zinc-blende HgSe [F-43m]
functional: GGA-PBEsol
shear modulus (VRH average): 14.46 GPa
Young's modulus (Voigt–Reuss–Hill average): 39.66 GPa
c11: 61.55 GPa
c12: 46.47 GPa
c44: 22.32 GPa
Voigt-Reuss-Hill Poisson ratio ν_VRH: 0.372
measured: shear modulus = 14.8 GPa (isotropic average of measured elastic constants), C11 = 69 GPa (0 K, 10 MHz ultrasonic pulse-echo), C12 = 51.9 GPa, C44 = 22 GPa (at 300 K, by pulse-echo sound-velocity measurements), Poisson's ratio = 0.361 (isotropic average of measured elastic constants)

CsO₃Cl [R3m, #160]
functional: LDA
shear modulus (VRH average): 12.96 GPa
Young's modulus (Voigt–Reuss–Hill average): 33.25 GPa
c11: 50.04 GPa
c12: 17.99 GPa
c13: 16.87 GPa